First-principles data

BiSe4V [P-6m2]
functional: LDA
D(E) averaged from about 0.2 eV below to about 0.2 eV above E_F: 0.582 states/eV per atom
spin polarisation in the vicinity of the Fermi level: -22.53 %
largest single-site spin moment (m_max): 1.150 μB

Cu2P2Si [Pmmm]
functional: r²SCAN+rVV10
D(E) averaged from about 0.2 eV below to about 0.2 eV above E_F: 0.368 states/eV per atom

Li2AgAl [Fm-3m]
functional: vdW-DF2
mean atomic volume: 16.6 Å^3/atom
experiment: Li2AgAl (F-43m): volume 16.00 Å³/atom (diffraction)

YScAlN3 [P3m1], -1.2% uniaxial strain along [1-100]
functional: LDA
remark: doubtful: the gap is so narrow that the bands may be crossed or inverted
calculated smallest valence-to-conduction band gap at the same k-point: 1.287 eV

AgF4Fe [P21/c]
functional: PBE+U
formation energy from the elements: -2.19 eV per atom

AlLaNbO6Pb [P4/nmm]
functional: r²SCAN+rVV10
D(E) averaged from about 0.4 eV below to about 0.4 eV above E_F: 0.246 states/eV per atom
energy relative to the ordered F-43m structure: -21.45 meV per atom

Al5As6In [Cm]
functional: PW91
remark: doubtful: it includes the strain energy of another functional's geometry
formation energy from the elements: -0.47 eV per atom

O4ScTa [Cmmm]
functional: HSE06
calculated band gap E_g: 4.04 eV

AsB2Sb [P-4m2], (001) in-plane biaxial strain of +1%
functional: PBE
remark: without LO-TO splitting
ω_max(Γ): 646 1/cm

CaO3V [Cmcm]
functional: r²SCAN
crystal density: 2.748 g/cm^3
average nearest-neighbor distance: 1.893 Å
a-axis lattice constant: 5.496 Å
unit-cell edge length b: 11.45 Å
c-axis length: 5.342 Å
mean bond length between the Ca site and its 5 nearest neighbours: 2.301 Å
experiment: CaO3V (perovskite type, Pnma): density 4.291 g/cm³ (X-ray cell volume)

CuLiS [P63/mmc], (0001) in-plane biaxial strain of +3%
functional: PBEsol
reciprocal of the direction-averaged inverse hole effective mass: 0.239 m₀

MoSi6W2 [C2/m], (001) in-plane biaxial strain of +1.5%
functional: PBEsol
mean atomic volume: 13.7 Å^3/atom

Hf2KLaSe6 [P4/mmm]
functional: MACE-MPA-0 (machine-learned potential)
mean atomic volume: 28.0 Å^3/atom

merenskyite (PdTe2)
functional: CHGNet 0.3.0 (machine-learned potential)
mean atomic volume: 25.5 Å^3/atom
experiment: volume 23.90 Å³/atom (113 K, diffraction)

HfN6TiZr4 [Cm], -3.6% (100) biaxial strain, out-of-plane dimension fixed
functional: MACE-MPA-0 (machine-learned potential)
energy relative to the unstrained structure: 60.32 meV per atom
average in-plane stress (tensile positive): -25.47 GPa

CoLa2O6Sn [Fm-3m], at a pressure of 2.5 GPa
functional: PBE
calculated band gap E_g: 0.00 eV

GeSb2Te4 [I-4m2], at a pressure of 3 GPa
functional: MACE-MPA-0 (machine-learned potential)
mean atomic volume: 30.1 Å^3/atom

ordered CdS0.8Se0.2 [R3m], (10-10) in-plane biaxial strain of -0.8%
functional: SevenNet-l3i5 (machine-learned potential)
energy relative to the unstrained structure: 0.743 meV per atom
average in-plane stress (tensile positive): -0.553 GPa

ordered In0.75Ga0.25Se0.75S0.25 [P3m1], +1% (0001) biaxial strain, out-of-plane dimension fixed
functional: PET-OMAD-S+D3(BJ) (machine-learned potential)
energy relative to the unstrained structure: 1.620 meV per atom
average in-plane stress (tensile positive): 0.992 GPa

Sr2OBr2 [Cmmm]
functional: PBE
remark: doubtful
reciprocal of the direction-averaged inverse hole effective mass: 1.496 m₀

CoPtSi4 [I41/amd], fixed CoNiSi4 cell
functional: PBEsol
D(E) averaged from about 0.4 eV below to about 0.4 eV above E_F: 0.187 states/eV per atom

Ge2LuO6Ta [Fm-3m]
functional: PBEsol
remark: without LO-TO splitting
ω_max(Γ): 913 1/cm

Ba3O9Ti2Zr [P4/mmm], under +4.5% shear between [100] and [001]
functional: optB88-vdW
calculated smallest valence-to-conduction band gap at the same k-point: 1.801 eV

AlO6Sc2Y [R32]
functional: SevenNet-l3i5+D3(BJ) (machine-learned potential)
mean atomic volume: 11.9 Å^3/atom

N8Si3Zr3 [P-6]
functional: PET-OMAD-S+D3(BJ) (machine-learned potential)
lowest zone-center optical phonon frequency (negative if imaginary): -257.4 1/cm

Be3Ga [P-6m2]
functional: PET-OMAD-S (machine-learned potential)
remark: doubtful: it relaxed to a cell whose proportions differ from the given one's by over 8%
formation energy from the elements: 0.34 eV per atom

Zr4Ti2NbMoSi8 [Cm], -0.8% uniaxial strain along [010]
functional: PBE
mean atomic volume: 16.3 Å^3/atom

AlCoFeNi [P4mm], under +4.5% shear between [100] and [001]
functional: EAM (force field)
energy relative to the unstrained structure: 6.890 meV per atom
shear stress τ: 3.961 GPa

10H-SZn, at a pressure of 1.5 GPa
functional: PBE
reciprocal of the direction-averaged inverse hole effective mass: 0.402 m₀
experiment: SZn (wurtzite, P63mc) at ambient pressure: hole mass 0.6 m_e

BiFeLaO6Sc [R3], [0001] axis strained uniaxially by +1.5%
functional: SevenNet-l3i5 (machine-learned potential)
remark: not the ground state
mean atomic volume: 13.4 Å^3/atom

ordered NbAs0.25P0.75 [C2], under +3% shear between [001] and [010]
functional: SevenNet-0 (machine-learned potential)
energy relative to the unstrained structure: 2.725 meV per atom
shear stress τ: 1.748 GPa

AlKO6Ru2 [Imm2], +1% (001) biaxial strain, out-of-plane dimension fixed
functional: LDA
energy relative to the unstrained structure: 3.029 meV per atom
average in-plane stress (tensile positive): 4.499 GPa